Computed values

According to rev-vdW-DF2, ZnSnS<sub>2</sub> (P4mm) (in the CdSnS<sub>2</sub> lattice) has a ⟨d<sub>NN</sub>⟩ of 2.591 Å and an average nearest-neighbor distance at the 4-coordinate Zn site of 2.513 Å.
At the DFT (PBEsol) level, AuIn<sub>2</sub> (P-3m1) shows a Debye temperature Θ<sub>D</sub> from the average sound velocity of 138.5 K. In the lab, AuIn2 (CaF2 type, Fm-3m) shows a Debye temperature of 187 K (calorimetric, extrapolated to 0 K).
At the vdW-DF-cx level, layered perovskite distrontium ruthenate (I4/mmm) ((001) plane strained biaxially by -1.5%) shows a density of states within about 0.2 eV of the Fermi energy of 0.433 states/eV per atom.
According to DFT (LDA), HfTiSi<sub>2</sub> (Pmc2<sub>1</sub>) (+4.5% equibiaxial strain in (001), other strain components zero) has a ⟨d<sub>NN</sub>⟩ of 2.591 Å, a min. Hf–1NN distance of 2.692 Å and a longest Hf bond length in the first coordination shell of 2.953 Å.
According to DFT (PBE), L10 NiCu has a lowest zone-center optical phonon frequency (negative if imaginary) of 186.6 cm⁻¹.
According to HSE06@PBE, hexagonal InGaO<sub>3</sub> (uniaxial [0001] strain of +1%) has a calculated E<sub>g</sub> (direct) of 3.332 eV. As measured, unstrained InGaO3 (β-Ga2O3 type, C2/m) has a band gap of 3.3 eV (approximate).
According to PET-OMat-S (machine-learned potential), DyFePt<sub>4</sub> (P-6m2) (remark: without LO-TO splitting) has a highest-frequency Γ mode without LO–TO splitting of 229 cm⁻¹.
At the PBE+D3 level, Mg<sub>3</sub>Cd<sub>2</sub>Zn<sub>3</sub>O<sub>8</sub> (P3m1) shows a calculated energy band gap of 0.72 eV.
At the DFT (LDA) level, Hg<sub>6</sub>SeS<sub>2</sub>Te<sub>3</sub> (P31m) shows an E<sub>f</sub> of -0.18 eV/atom.
According to DFT (PBEsol), Mn<sub>6</sub>SiSnC<sub>2</sub> (P4/mmm) (+2.4% equibiaxial strain in (001), other strain components zero) (remark: doubtful) has a strain energy of 22.64 meV atom⁻¹.
At the PET-MAD-S 1.6 (machine-learned potential) level, Ga<sub>2</sub>NAs (R3m) shows an atomic volume of 16.7 Å³ per atom.
At the DFT (PBEsol) level, GdRh3B (Pm-3m) (+4.5% shear strain between [110] and [001]) shows a magnetic moment per atom of 1.40 μB/atom. Experimentally, unstrained GdRh3B (cubic perovskite, Pm-3m) has a saturation moment per atom of 1.384 μB (powder, in a saturating field, SQUID magnetometry).